First-principles data

Measurements on C10H12O8 (P-1) at ambient pressure find a volume of 9.75 Å³/atom (110 K, diffraction). According to HSE06+D3, C<sub>10</sub>H<sub>12</sub>O<sub>8</sub> [P-1] (at 4 gigapascals) has an average volume per atom of 8.1 Å3/atom. At the r2SCAN+D3(BJ) level, Mg<sub>2</sub>Zn<sub>5</sub>Se<sub>2</sub>Te<sub>5</sub> [R3m] shows a theoretical minimum direct energy gap of 1.060 eV. At the optB88-vdW level, NaZnP [P-6m2] shows an average volume per atom of 20.8 Å3/atom. At the DFT-r2SCAN level, Ca<sub>2</sub>VO<sub>4</sub> [I4/mmm] shows a formation energy from the elements of -3.06 eV atom⁻¹. At the r2SCAN+rVV10 level, Zr6AlSnC2 [Fm-3m] shows a mean density of states in a window of roughly ±0.2 eV centred on E<sub>F</sub> of 0.562 states/eV per atom. At the r2SCAN+D3(BJ)-ATM level, C<sub>7</sub>H<sub>4</sub>I<sub>2</sub>Se [P2<sub>1</sub>/m] (remark: doubtful) shows an electron band mass of 2.04 m_0. At the GAM level, MgBi<sub>2</sub>O<sub>4</sub> [C2/m] (at 3 gigapascals) shows an electron band mass of 0.71 m_0. According to DFT-PBEsol, MnAc<sub>2</sub>O<sub>4</sub> [I4/mmm] has a magnetization M of 0.52 μB per atom. At the WC level, Mg2Hg3Zn2Te7 [R3m] shows a directional harmonic mean hole mass ⟨1/m<sub>h</sub>*⟩⁻¹ of 0.126 m_0. According to MACE-MPA-0 (machine-learned potential), InTe2 [P-3m1] (+1% biaxial strain in the (10-10) plane, other dimensions held) has an E<sub>strain</sub> of 1.518 meV per atom and an average in-plane stress (tensile positive) of 0.772 GPa. According to DFT-PBEsol, Ba<sub>2</sub>CuO<sub>3</sub> [Immm] (under biaxial strain of +3.6% in the (001) plane, other dimensions fixed) has a power reflection coefficient at 589 nm of 14.50 %, a refractive index at a wavelength of 589 nm of 2.142, an imaginary part of the refractive index at 589 nm of 0.387, a refractive index at a wavelength of 193 nm of 2.185 and an imaginary part of the refractive index at 193 nm of 0.810. According to DFT-HSE06, rhombohedral NaAg2AlCl6 (sodium silver aluminum chloride) [R3, No. 146] (under biaxial strain of +2.4% in the (10-10) plane) has a theoretical energy gap of 4.25 eV. At the MACE-MPA-0 (machine-learned potential) level, Ba<sub>2</sub>SnAs<sub>2</sub> [Immm] shows an average volume per atom of 31.5 Å3/atom. At the HSE06+D3(BJ) level, C<sub>14</sub>H<sub>22</sub>Cl<sub>2</sub>Cu<sub>2</sub>N<sub>4</sub>O<sub>2</sub> [P-1] (at 2 gigapascals) shows a theoretical minimum direct energy gap of 1.462 eV. At the PET-OMat-S (machine-learned potential) level, Ca<sub>2</sub>LaPt<sub>2</sub>PdPb<sub>3</sub> [Amm2] shows an average volume per atom of 24.5 Å3/atom. According to DFT-PBEsol, Mn<sub>2</sub>SnPb<sub>3</sub> [Fmm2] ((001) biaxial strain, ε = +1.2%) has a magnetization M of 1.00 μB per atom.